Calculated properties

With optB86b-vdW, we obtain for TaWMo2 (space group P2/m) a volume of 16 Å³ per atom. Calculations on ZrO2 (space group P42/nmc) (+1% uniaxial strain along [110]) with PBEsol yield a volume of 11 Å³ per atom. As measured, unstrained ZrO2 (P42/nmc) has a volume of 11.16 Å³/atom (diffraction). Calculations on C (space group Fd-3m) (-2% biaxial strain in the (001) plane) with PET-MAD-S 1.6 (machine-learned potential) yield a volume of 5 Å³ per atom. As measured, unstrained C (Fd-3m) has a volume of 5.67 Å³/atom (323 K, diffraction). With PET-OMat-S (machine-learned potential), we obtain for CsCl-type GaRu a volume of 14 Å³ per atom. Measurements on GaRu (Pm-3m) find a volume of 13.64 Å³/atom (diffraction). Calculations on vacancy-ordered double perovskite Cs2SnCl6 (space group Fm-3m) with r²SCAN yield a volume of 32 Å³ per atom. Measurements on Cs2SnCl6 (Fm-3m) find a volume of 30.77 Å³/atom (diffraction). With PET-OMAD-S (machine-learned potential), we obtain for calcite-type ScBO3 a volume of 10 Å³ per atom. Measurements on ScBO3 (R-3c) find a volume of 9.93 Å³/atom (diffraction). With PBE+D3(BJ), we obtain for CrB-type CaSi a volume of 23 Å³ per atom. In the lab, it shows a volume of 24.22 Å³/atom (diffraction). With PBE, we obtain for Ta3NbC4 (space group Pm-3m) a volume of 11 Å³ per atom. With LDA, we obtain for B2 YZn a volume of 21 Å³ per atom. Experiment gives it a volume of 22.56 Å³/atom (diffraction). With PET-OMAD-S (machine-learned potential), we obtain for AlB2-type YSi2 a volume of 19 Å³ per atom. When YSi2 (P6/mmm) is measured, the volume is 17.53 Å³/atom (diffraction). With PBEsol, we obtain for InSb (external pressure of 8 GPa) a volume of 30 Å³ per atom. When InSb (F-43m) at ambient pressure is measured, the volume is 33.85 Å³/atom (diffraction). With PBEsol, we obtain for Ir (external pressure of 2.5 GPa) a volume of 14 Å³ per atom. In experiments on Ir (Fm-3m) at ambient pressure, the volume is 14.15 Å³/atom (diffraction). Calculations on θ-TaN (space group P-6m2) (uniaxial strain ∥ [1-100]: +2.25%) with PET-OMat-S (machine-learned potential) yield a volume of 11 Å³ per atom. Measurements on unstrained TaN (P-6m2) find a volume of 10.78 Å³/atom (diffraction). With PBEsol, we obtain for rock-salt SrTe a volume of 36 Å³ per atom. With PBEsol, we obtain for Na2Te (space group Fm-3m) a volume of 32 Å³ per atom. Experimentally, Na2Te (Fm-3m) has a volume of 32.60 Å³/atom (diffraction). With r²SCAN, we obtain for TiCoBi (space group F-43m) a volume of 18 Å³ per atom.